- AlIn3N3As (Cm, monoclinic): DFT-r2SCAN cell volume per atom 16.6 Å3/atom
- CuHfSc4 (P4/mmm, tetragonal): PET-OMat-S (machine-learned potential) cell volume per atom 21.8 Å3/atom
- scheelite-type hafnium silicate (I4_1/a, tetragonal), -2.4% (110) biaxial strain: DFT-PBEsol cell volume per atom 9.4 Å3/atom [measured: unstrained HfSiO4 (I41/amd): volume = 10.73 Å³/atom (diffraction)]
- Ga3Ru (P4_2/mnm, tetragonal): DFT-PBEsol cell volume per atom 17.4 Å3/atom [measured: volume = 17.56 Å³/atom (diffraction)]
- NbRu2Ni (P4/mmm): HSE03 cell volume per atom 13.5 Å3/atom
- TaAsSe (Pbcm, orthorhombic): HISS cell volume per atom 18.9 Å3/atom
- AgAuMg2 (I-4m2, tetragonal): PET-OMAD-S (machine-learned potential) cell volume per atom 17.3 Å3/atom
- Pb2GeSSe2 (Imm2, orthorhombic): SevenNet-l3i5 (machine-learned potential) cell volume per atom 26.7 Å3/atom
- zirconium trisulfide (P2_1/m, monoclinic), uniaxial strain ε = +1% along [100]: PET-OMat-S+D3(BJ) (machine-learned potential) cell volume per atom 20.3 Å3/atom
- beta-SrGeP2O8: vdW-DF3-opt1 cell volume per atom 12.1 Å3/atom [measured: SrGeP2O8 (C2/c): volume = 12.17 Å³/atom (293 K, diffraction)]
- ZnLiRbS2 (C2/c, monoclinic): r2SCAN+D4+SOC cell volume per atom 22.0 Å3/atom
- TiAgNaRb2Se4 (C222, orthorhombic): MACE-MPA-0+D3(BJ) (machine-learned potential) cell volume per atom 30.3 Å3/atom
- GaInAlBAs4 (Pm, monoclinic), under 6 GPa pressure: DFT-HSE06 cell volume per atom 20.2 Å3/atom
- SrAs2S4 (P1): MS-PBEl cell volume per atom 28.2 Å3/atom
- GaRbPH (P3m1, trigonal): DFT-PBEsol cell volume per atom 20.8 Å3/atom
- MgCd4Te5 (R3m): r2SCAN+rVV10 cell volume per atom 34.4 Å3/atom